DFT results

SrI2 (Pnma), (100) surface, 6.3 Å film by PBE => computed minimum direct band gap 4.003 eV
trigonal ordered HfS₀.₅Se₁.₅ (#164), free-standing 2D crystal, 1 monolayer by HSE06@PBE => computed minimum direct band gap 1.500 eV; vs expt.: bulk HfS0.5Se1.5 (alloy, P-3m1): band gap = 1.35 eV (300 K, optical absorption edge)